Calculated properties

At the DFT (PBEsol) level, Co2Ni (P-3m1) shows a net magnetization of 1.29 μB/atom. According to DFT (PBEsol), Hf2TaIn (P4/mmm) has a compression modulus of 123 GPa. At the HISS level, TlScF6 (R-3) shows a volume per atom of 17.7 A^3/atom. At the r²SCAN+SOC level, Ti5V3 (P4/mmm) shows a heat of formation of 0.13 eV/atom. At the WC level, TaNbWMo (P4mm) shows a volume per atom of 16.5 A^3/atom. At the HSE06 hybrid DFT level, KSeO2Br (P2_1/m) shows a computed smallest valence-to-conduction band gap at the same k-point of 2.720 eV. According to r2SCAN meta-GGA, Cd2SrAs2 (P-3m1) has a computed smallest valence-to-conduction band gap at the same k-point of 0.654 eV. According to DFT (PBEsol), MgInAlTe4 (I-4) (uniaxial strain ε = -1% along [100]) has a lowest zone-centre optic mode frequency (negative when imaginary) of 51.04 cm^-1, a direction-averaged optical dielectric constant of 8.625 and an isotropically averaged refractive index n(λ → ∞) of 2.937. At the MACE-MPA-0 (machine-learned potential) level, manganese hexafluorotitanate (MnTiF6) (Fm-3m) (uniaxial strain ε = +1% along [111]) shows a volume per atom of 16.4 A^3/atom. According to r²SCAN+D3(BJ), tetradymite-type Te2Bi2Se (R-3m) has a volume per atom of 32.9 A^3/atom. At the vdW-DF3-opt2 level, CaVPt2Sn (I-4m2) shows an electronic DOS in a window of about ±0.2 eV centered on the Fermi energy of 0.686 states/eV per atom. At the r²SCAN+rVV10 level, tin telluride (SnTe) (Pnma) shows a maximum distance from Te to its first-shell neighbors of 2.984 Å. According to MACE-MPA-0 (machine-learned potential), Pb5S3Se2 (Immm) has a volume per atom of 28.5 A^3/atom. At the r2SCAN meta-GGA level, Ag2GaBS4 (I-4) shows a computed smallest valence-to-conduction band gap at the same k-point of 2.244 eV. According to HSE06 hybrid DFT, AlPd3 (R-3m) has an electronic DOS in a window of about ±0.4 eV centered on the Fermi energy of 0.555 states/eV per atom and an ω_max(Γ) of the simulation cell of 244.0 cm^-1. At the DFT (PBEsol) level, WVPd4 (P4/mmm) shows an electronic DOS in a window of about ±0.2 eV centered on the Fermi energy of 0.888 states/eV per atom, an isotropic shear modulus μ (Hill approximation) of 94.65 GPa, a VRH-averaged elastic modulus E of 249.1 GPa, a c11 of 401.1 GPa, a c12 of 96.36 GPa and a c13 of 177.6 GPa. At the r2SCAN meta-GGA level, MgNiPd2 (P4/mmm) (remark: without LO-TO splitting) shows a highest-frequency Γ mode without LO–TO splitting of 302 cm^-1. At the r2SCAN meta-GGA level, La2PtRhP2 (P-6m2) shows an ab-plane electron-phonon resistivity at room temperature of 23.27 μΩ cm, a 300 K lattice-scattering resistivity along c of 691.3 μΩ cm, a λep of 0.365 and an electron mean free path at room temperature of 7.826 nm. At the PET-OMat-S (machine-learned potential) level, CaLaYAg (P4mm) shows a heat of formation of -0.14 eV/atom. According to DFT (PBEsol), bismuth oxyselenide (Bi2O2Se) (I4/mmm) (+3% isotropic strain within the (110) plane) has a lowest zone-centre optic mode frequency (negative when imaginary) of -26.75 cm^-1. According to GFN1-xTB (tight binding), boron nitride (BN) (F-43m) (remark: without LO-TO splitting) has a highest-frequency Γ mode without LO–TO splitting of 1007 cm^-1. Measurements on it find a highest zone-centre phonon of 1056 cm⁻¹ (zinc blende (cubic), Raman scattering). According to DFT (PBEsol), AlGa2PBi2 (I-4m2) has an electronic DOS in a window of about ±0.2 eV centered on the Fermi energy of 0.061 states/eV per atom, an isotropic shear modulus μ (Hill approximation) of 25.48 GPa, a VRH-averaged elastic modulus E of 65.60 GPa, a c11 of 87.96 GPa, a c12 of 27.37 GPa and a c13 of 38.27 GPa. According to HSE06 hybrid DFT, WPd4 (I4/m) (remark: without LO-TO splitting) has a highest-frequency Γ mode without LO–TO splitting of 228 cm^-1. According to rev-vdW-DF2, 1T-hafnium diselenide (P-3m1) (-0.75% isotropic strain within the (0001) plane) has a volume per atom of 24.6 A^3/atom. According to HISS, La2CuAgGe2 (P-6m2) has an electronic DOS in a window of about ±0.2 eV centered on the Fermi energy of 0.154 states/eV per atom. According to PET-OMAD-S (machine-learned potential), BaAg3Si (I4mm) has a heat of formation of -0.21 eV/atom. At the HSE06 hybrid DFT level, 15R-silicon carbide (+1.6% (11-20) biaxial strain, out-of-plane dimension fixed) shows a lowest zone-centre optic mode frequency (negative when imaginary) of 168.0 cm^-1. According to AM05, TiNiCu (Cmcm) has an electronic DOS in a window of about ±0.2 eV centered on the Fermi energy of 0.938 states/eV per atom. At the SG4 level, Hf2ZrRh (P4/mmm) (uniaxial strain ε = -0.8% along [110]) shows a lowest zone-centre optic mode frequency (negative when imaginary) of 82.50 cm^-1. At the vdW-DF2 level, LaAgOSe (P4/nmm) (+2% uniaxial strain along [001], other dimensions held) shows a strain energy of 1.932 meV atom⁻¹ and a σ_uniaxial (tensile > 0) of 1.452 GPa. According to SCAN+rVV10, CaZnGe (P4/nmm) (in the CaZnSn lattice) has an electronic DOS in a window of about ±0.2 eV centered on the Fermi energy of 0.194 states/eV per atom. At the MACE-MPA-0 (machine-learned potential) level, TiRu3 (P6_3/mmc) shows a compression modulus of 244 GPa.